Computed values

| crystal | symmetry | theory | result | lab value |
|---|---|---|---|---|
| sodium lithium dysprosium chloride (Na₂LiDyCl₆) | R3 | r2SCAN | enthalpy of formation -2.30 eV atom⁻¹ | - |
| 4H-GaP | P6₃mc | HSE06 | calculated Eg (direct) 2.36 eV | GaP (F-43m): smallest direct gap = 2.74 eV (approximate) |
| potassium cobalt oxide (KCoO₂) | P2₁/c | r2SCAN+U | density ρ 3.31 g cm⁻³; energy above the lowest-energy combination of other phases 44 meV per atom | KCoO2 (tetragonal, P4/nmm): density = 3.65 g/cm³ (powder, directly measured, not X-ray density) |
| cesium platinum carbide (Cs₂PtC₂) | P3̄m1 | PBE | enthalpy of formation -0.08 eV atom⁻¹ | - |
| Y9Cu | P4/mmm | r2SCAN | atomic volume 30.9 Å³ per atom | - |
| hydroxylborite (Mg₃BO₆H₃) | - | r2SCAN | atomic volume 8.5 Å³ per atom | volume = 8.27 Å³/atom (diffraction) |
| MnCoSb | P42/mmc | r2SCAN | density ρ 7.73 g cm⁻³; energy above the lowest-energy combination of other phases 106 meV per atom; cohesive energy (E_coh) 3.58 eV atom⁻¹; density of states at the Fermi level 0.50 per eV per atom | - |
| AgTcO₅P | Pna2₁ | r2SCAN | enthalpy of formation -1.67 eV atom⁻¹ | - |
| Na₂Te₂O₅ | C2/c | r2SCAN+rVV10 | net magnetization 0.00 μ_B/atom | - |
| thallium bismuth oxide (TlBiO₂) | P2₁/m | r2SCAN+rVV10 | atomic volume 20.6 Å³ per atom | - |
| Sr₂NF | Fd3̄m | r2SCAN | net magnetization 0.00 μ_B/atom | - |
| manganese iron oxide (MnFe₂O₄) | Imma | r2SCAN+U | largest atom-resolved magnetic moment 4.08 μB; saturation magnetization 0.00 T; energy of the lowest non-ferromagnetic order relative to the ferromagnetic state -206.4 meV per magnetic atom | MnFe2O4 (spinel, Fd-3m): ordered moment = 4.6 μB (powder, for Mn, 4.2 K, mean over tetrahedral A site, about 81% Mn, rest Fe, neutron diffraction), saturation magnetisation = 0.503 T (298 K) |
| KLiMn2As2 | P4/nmm | r2SCAN | largest atom-resolved magnetic moment 4.06 μB; saturation magnetization 0.00 T; energy of the lowest non-ferromagnetic order relative to the ferromagnetic state -395 meV per magnetic atom | - |
| rock-salt SrS | Fm-3m | r2SCAN | net magnetization 0.00 μ_B/atom | - |
| Na₂H₃F₅ | Amm2 | HSE06 | calculated Eg (direct) 9.14 eV; energy above the lowest-energy combination of other phases 18 meV per atom | - |
| BaSi₃P₄Se | I2₁2₁2₁ | r2SCAN+rVV10 | calculated electronic band gap 0.35 eV | - |